Computed values

Li2BaGeO4 [P3121]
functional: DFT-r2SCAN
cell volume per atom: 13.1 A^3/atom

CSV2 [P63/mmc, no. 194]
functional: DFT-r2SCAN
cell volume per atom: 11.3 A^3/atom

half-Heusler MnNiSb [F-43m, no. 216]
functional: DFT-r2SCAN
cell volume per atom: 17.0 A^3/atom
lab value: volume 17.16 Å³/atom (diffraction)

BrIZr [P-3m1, no. 164]
functional: r²SCAN+rVV10
cell volume per atom: 27.8 A^3/atom

InSbSe [P-3m1, no. 164]
functional: r²SCAN+rVV10
cell volume per atom: 30.9 A^3/atom

BiGeI [R-3m]
functional: rev-vdW-DF2
cell volume per atom: 38.8 A^3/atom

Tl2BaTe2 [P-3m1]
functional: r²SCAN+rVV10
cell volume per atom: 40.1 A^3/atom

B2Co2Sm [I4/mmm, no. 139]
functional: DFT-r2SCAN
cell volume per atom: 12.3 A^3/atom

InGa2Se3 [C2/m]
functional: r²SCAN+rVV10
cell volume per atom: 26.4 A^3/atom

Ge2Li2S5 [Cmc21, no. 36]
functional: DFT-r2SCAN
cell volume per atom: 21.8 A^3/atom

NaMgAlF6 [Imma]
functional: DFT-r2SCAN
cell volume per atom: 13.6 A^3/atom

KORb [F-43m, no. 216]
functional: r²SCAN+rVV10
cell volume per atom: 23.1 A^3/atom

Cu3Ge [Cmmm]
functional: DFT-r2SCAN
cell volume per atom: 13.1 A^3/atom

CaMgPt2 [P63/mmc, no. 194]
functional: DFT-r2SCAN
cell volume per atom: 19.5 A^3/atom

Br5PtRhS [P-1, no. 2]
functional: r²SCAN+rVV10
cell volume per atom: 25.1 A^3/atom

AsF6K [R-3, no. 148]
functional: r²SCAN+rVV10
cell volume per atom: 17.3 A^3/atom
lab value: AsF6K (R-3m): volume 14.11 Å³/atom (diffraction)

Ga4GeSiS4 [R3m]
functional: r²SCAN+D4
cell volume per atom: 21.7 A^3/atom

CaPa2N4 [Cmcm]
functional: DFT-r2SCAN
cell volume per atom: 15.6 A^3/atom

BrPdSe [P42/mmc, no. 131]
functional: r²SCAN+rVV10
cell volume per atom: 23.7 A^3/atom

AsLiOs [P4/nmm, no. 129]
functional: DFT-r2SCAN
cell volume per atom: 16.5 A^3/atom

AlGeHoO [P4/nmm, no. 129]
functional: DFT-r2SCAN
cell volume per atom: 17.4 A^3/atom

Cl4Zr [C2/m, no. 12]
functional: r²SCAN+D4
cell volume per atom: 26.4 A^3/atom
lab value: Cl4Zr (P2/c): volume 27.82 Å³/atom (diffraction)

CdInNa2Pd4 [P4/mmm, no. 123]
functional: DFT-r2SCAN
cell volume per atom: 17.0 A^3/atom

Bi2SeTe2 [P-3m1, no. 164]
functional: rev-vdW-DF2
cell volume per atom: 33.6 A^3/atom

As2CaZn2 [P-3m1, no. 164]
functional: DFT-HSE06
cell volume per atom: 21.1 A^3/atom
lab value: volume 21.03 Å³/atom (diffraction)

Li7Tl [Fm-3m]
functional: DFT-r2SCAN
cell volume per atom: 19.3 A^3/atom

H3Lu [P63/mmc, no. 194]
functional: r²SCAN+rVV10
cell volume per atom: 8.5 A^3/atom

Ac2O2Pt [I4/mmm, no. 139]
functional: DFT-HSE06
cell volume per atom: 22.1 A^3/atom

Ca2Cu2I [R-3m, no. 166]
functional: DFT-r2SCAN
cell volume per atom: 25.8 A^3/atom

wurtzite CdS [P63mc]
functional: vdW-DF3-opt2
cell volume per atom: 25.3 A^3/atom
lab value: volume 25.12 Å³/atom (diffraction)

inverse perovskite LiSrH3 [Pm-3m]
functional: r²SCAN+rVV10
cell volume per atom: 10.8 A^3/atom

Nb4NiP [P4/mcc, no. 124]
functional: r²SCAN+rVV10
cell volume per atom: 15.5 A^3/atom